Computed values

HSEsol predicts that a neutral vacant Ga site (VGa) (5-fold site) in Au2Ga2Sr in P4/nmm (30-atom simulation cell) has an electronic DOS in a window of about ±0.4 eV centered on the Fermi energy of 0.373 states/eV per atom.
DFT (PBEsol) gives a (001) film of Ti2MoGe2Si4 (about 13 Å thick (on the ordered crystal's own axes), with Sn for the outermost Si) an electronic DOS in a window of about ±0.2 eV centered on the Fermi energy of 0.645 states/eV per atom, a spin polarisation of the electronic states near the Fermi level of 14.70 % and a highest spin magnetic moment among all atomic sites of 0.500 Bohr magnetons.
r2SCAN meta-GGA gives Cs2SnHg2Te4 in C2/m a ΔH_f of -0.64 eV atom⁻¹.
HSE06 hybrid DFT predicts that a neutral vacant O site (VO) (site 2 of 4) in GeO8Ti3 in P-4m2 (48 atoms per supercell, pure elements as reference) (remark: doubtful: it includes the strain energy of another functional's geometry) has a defect formation energy of 5.56 eV.
DFT (PBEsol) predicts that AgAl3Cu(110) surface in I4mm (d_slab = 11.9 Å) has a specific surface energy of 1.26 J/m2.
BLYP predicts that the (110) surface of Co3Pt2Al in P4/mmm (7.6 Å film) has an E_vac − E_F of 4.34 eV.
r2SCAN meta-GGA gives α-dicobalt silicide a cell parameter a of 4.854 Å, a lattice parameter b of 3.704 Å, a cell parameter along the c axis of 6.967 Å, a ρ_calc of 7.740 g/cm3, a mean NN distance of 2.290 Å and a minimum distance between any two atoms of 2.272 Å. Experiment gives Co2Si (Pnma) a = 4.918, b = 3.738, c = 7.109 Å (diffraction, on the paper's own axes) and a density of 7.28 g/cm³ (C37).
HSE06 hybrid DFT predicts that Al2As2BP(11-20) surface in P3m1 (d_slab = 5.6 Å) has a CBM depth below vacuum of 4.31 eV.
HSE06 hybrid DFT predicts that GaSiO3 in P-31m has a ΔH_f of -2.40 eV atom⁻¹.
r2SCAN meta-GGA gives O substituting for N in Y2PtN2 in I4/mmm (1 in 10) an electronic DOS in a window of about ±0.4 eV centered on the Fermi energy of 0.156 states/eV per atom.
TM predicts that Ag2Al(010) surface in P2_1/m (d_slab = 7.5 Å) has an E_vac − E_F of 4.23 eV.
HISS predicts that LaYPo2 in P4/mmm (remark: doubtful: the k-mesh, or the interpolation on it, may be too coarse) has an electronic DOS in a window of about ±0.4 eV centered on the Fermi energy of 0.678 states/eV per atom.